crystal, symmetry, system, method, remark, result, observed
Cs2KInBr4, P2/m, -, DFT (r2SCAN), -, mean electronic relative permittivity 2.956; long-wavelength refractive index (mean over directions) 1.719, -
MgCd3S4, P-43m, ε_biax = -1.6% in the (001) plane, DFT (r2SCAN), -, "energy relative to the unstrained cell 1.978 meV/atom; mean in-plane stress, positive in tension -0.817 GPa", -
LiIrSe2, P-3m1, on the lattice of LiIrS2, r2SCAN+D3(BJ)-ATM, doubtful, static dielectric constant 17, -
YZn5, F-43m, -, r2SCAN+SOC, -, volume 17 Å³/atom, YZn5 (P6/mmm): volume 17.00 Å³/atom (diffraction)
CaBiS3, C2/m, -, hybrid DFT (HSE06), -, calculated smallest direct gap 2.196 eV, -
layered LiCrO2, R-3m, -, DFT (r2SCAN), -, volume 9 Å³/atom, volume 8.76 Å³/atom (diffraction)
Zr3SeS, Cmcm, -, r2SCAN+D3(BJ), -, volume 20 Å³/atom, -
Rb2Cd2F4BrCl, I4mm, -, HSE06+BSE, -, refractive index at 589 nm with excitons 1.726, -
TlSiS3, P-31m, "under biaxial strain of +1.5% in the (0001) plane, other dimensions fixed", r2SCAN+D4, -, "energy relative to the unstrained cell 4.019 meV/atom; mean in-plane stress, positive in tension 1.912 GPa", -
InAl4SbAs4, R3m, ε_biax = -0.5% in the (11-20) plane, hybrid DFT (HSE06), -, strain normal to the (11-20) plane 0.310 %, -
Na2CaGeCl6, R3, -, PET-OMAD-S (machine-learned potential), -, bulk modulus 28 GPa, -
SnZnSe2, R3m, at 1 GPa, r2SCAN+D3(BJ), -, lowest optical phonon at the zone centre (negative if imaginary) 38.36 cm⁻¹, -
SrCaCdAsSb, Cmc21, -, DFT-PBEsol, -, volume 28 Å³/atom, -
Ga4P3As, P3m1, -, DFT-PBEsol, -, lowest optical phonon at the zone centre (negative if imaginary) 54.53 cm⁻¹, -
CaAl2Si2O8, P-3, -, SCAN+rVV10, -, formation energy -3.4 eV/atom, "CaAl2Si2O8 (P-1): formation enthalpy -4223.7 kJ/mol, or -3.3674 eV/atom (298 K)"
Mg3Sn2Se5, R-3m, -, r2SCANh, -, calculated band gap 1.2 eV, -